HSE06 run on Ba2La3Cr3Ti2O15 (space group Cmmm) finished: calculated minimum direct band gap = 2.90 eV
HSE06 run on dipotassium tetrathionate (space group No. 9) finished: calculated minimum direct band gap = 5.15 eV, calculated SOC-corrected band gap = 5.12 eV
HSE06 run on UCsSe2 (space group No. 194) finished: calculated minimum direct band gap = 0.67 eV
HSE06 run on Cu3LiCs2F12 (space group No. 166) finished: calculated minimum direct band gap = 3.03 eV
r2SCAN+rVV10 run on C14H11N3S (space group No. 5) finished: calculated minimum direct band gap = 2.57 eV
HSE06 run on C14H26N2O8 (space group C2) finished: calculated minimum direct band gap = 4.61 eV, calculated SOC-corrected band gap = 4.55 eV
HSE06 run on monoclinic tungstic oxide (space group No. 14) finished: calculated minimum direct band gap = 2.93 eV, calculated SOC-corrected band gap = 2.85 eV, calculated lowest direct energy gap with spin–orbit effects = 2.85 eV [expt.: smallest direct gap 3.5 eV (direct optical gap, photoelectrochemical), band gap 2.7 eV (n-type)]
HSE06 run on rubidium copper trichloride (space group No. 15) finished: calculated minimum direct band gap = 2.72 eV
HSE06 run on PaIn2Hg2I6 (space group No. 12) finished: calculated minimum direct band gap = 2.56 eV
HSE06 run on K3LuB2O6 (space group No. 58) finished: calculated minimum direct band gap = 4.90 eV, calculated SOC-corrected band gap = 4.91 eV
HSE06 run on rhombohedral silver bismuth diselenide finished: calculated minimum direct band gap = 1.40 eV, calculated SOC-corrected band gap = 0.39 eV, calculated lowest direct energy gap with spin–orbit effects = 0.96 eV [expt.: AgBiSe2 (P-3m1): band gap 0.6 eV (at an unstated temperature)]
r2SCAN run on scheelite-type lead(II) tungstate (space group No. 88) finished: calculated minimum direct band gap = 3.78 eV, calculated SOC-corrected band gap = 3.41 eV [expt.: band gap 3.9 eV (scheelite), optical gap 4.2 eV (room-temperature reflectance maximum)]